crystal  space group  case  experiment  method  remark  result
2H-WSe2  P63/mmc  -  -  B3LYP  it relaxed far from the starting structure; the highest of several in any direction  LO(Γ) frequency 302 cm^-1
alpha-As<sub>2</sub>Te<sub>3</sub>  No. 12  -  -  r2SCAN0  -  elastic stiffness constant C<sub>33</sub> 30.0 GPa; elastic stiffness constant C<sub>44</sub> 21.7 GPa; elastic stiffness constant C<sub>66</sub> 6.9 GPa
wurtzite-stannite Cu<sub>2</sub>CdGeS<sub>4</sub>  -  -  -  DFT (r2SCAN)  -  cohesive energy 3.59 eV/atom
pyrite-type RhSe<sub>2</sub>  -  -  -  revTPSS  -  magnetization M 0.00 μB/atom
NaBH<sub>4</sub>  No. 137  -  -  BEEF-vdW  -  atomic volume 9.4 Å3/atom
CaTa4O11  P6322  -  -  HSEsol  of the electrons alone, at long wavelengths  index of refraction (n) 2.10; refractive index anisotropy (Δn) 0.0615
half-Heusler HfNiSn  F-43m  -  -  r2SCAN+rVV10  -  bulk modulus B 142 GPa
Ba<sub>5</sub>(BO<sub>3</sub>)<sub>3</sub>F  No. 62  -  -  DFT (r2SCAN)  -  cohesive energy 6.18 eV/atom
Tl2BiP2S7  C2/c  -  -  DFT (r2SCAN)  -  lattice parameter along the a axis 23.335 Å; b-axis length 6.758 Å; c-axis length 18.845 Å; beta 120.56 degrees
Na<sub>6</sub>Si<sub>3</sub>OS<sub>8</sub>  No. 14  -  -  B3LYP  -  heat of formation -1.37 eV/atom
B2 RuGa  No. 221  -  formation enthalpy -70.8 kJ/mol (powder, high-temperature direct synthesis calorimetry)  rev-vdW-DF2  -  heat of formation -0.24 eV/atom
D022 NbAl3  I4/mmm  -  -  BLYP  -  heat of formation -0.41 eV/atom
TbMnO3  Pnma  -  a = 5.302, b = 5.856, c = 7.4 Å (orthorhombic distorted perovskite, 300 K, Pbnm setting, powder neutron diffraction, on the paper's own axes)  PBE0  -  lattice parameter along the a axis 5.883 Å; b-axis length 7.331 Å; c-axis length 5.282 Å
terbium vanadium oxide TbVO<sub>4</sub>  No. 141  -  C66 13.1 GPa  B3LYP  -  elastic stiffness constant C<sub>33</sub> 312 GPa; elastic stiffness constant C<sub>44</sub> 48.6 GPa; elastic stiffness constant C<sub>66</sub> 19.0 GPa
CrB-type PrNi  -  -  a = 3.831, b = 10.543, c = 4.369 Å (diffraction, on the paper's own axes)  hybrid DFT (HSE06)  -  lattice parameter along the a axis 3.772 Å; b-axis length 10.654 Å; c-axis length 4.435 Å
Ba<sub>3</sub>Er<sub>2</sub>P<sub>4</sub>S<sub>16</sub>  No. 60  -  a = 19.078, b = 10.241, c = 12.568 Å (293 K, diffraction, on the paper's own axes)  DFT (LDA)  -  lattice parameter along the a axis 18.595 Å; b-axis length 10.020 Å; c-axis length 12.302 Å
alpha′-Ga<sub>2</sub>S<sub>3</sub>  No. 9  -  highest zone-centre phonon 407 cm⁻¹ (powder, Raman scattering)  DFT (LDA)  without LO-TO splitting  highest-frequency Γ mode without LO–TO splitting 398 cm^-1
iridium sulfide IrS<sub>2</sub>  No. 62  -  volume 16.54 Å³/atom (diffraction)  vdW-DF-cx  -  atomic volume 16.6 Å3/atom
rhombohedral AgTaO<sub>3</sub>  No. 161  -  a = 5.528, c = 13.716 Å (trigonal)  SCAN  -  lattice parameter along the a axis 5.507 Å; c-axis length 13.744 Å
cesium holmium zinc telluride CsHoZnTe<sub>3</sub>  No. 63  on the r2SCAN+rVV10 structure  band gap 2.12 eV (approximate value)  LC-ωPBE  4f levels left out  theoretical energy gap 6.34 eV
copper tin sulfide Cu<sub>2</sub>SnS<sub>3</sub>  No. 9  -  -  revPBE  without LO-TO splitting  highest-frequency Γ mode without LO–TO splitting 322 cm^-1
rock-salt SrO  No. 225  on the r2SCAN structure  electronic permittivity 3.46  r2SCAN with independent particles and G0W0's gap  -  high-frequency relative permittivity 3.16
SnGeS<sub>3</sub>  No. 14  on the r2SCAN+rVV10 structure  band gap 2.23 eV  hybrid DFT (HSE06)  -  theoretical energy gap 2.18 eV
BaFe12O19  P63/mmc  -  volume 10.55 Å³/atom (diffraction)  r2SCAN+D3  D3 may have made this false  atomic volume 10.7 Å3/atom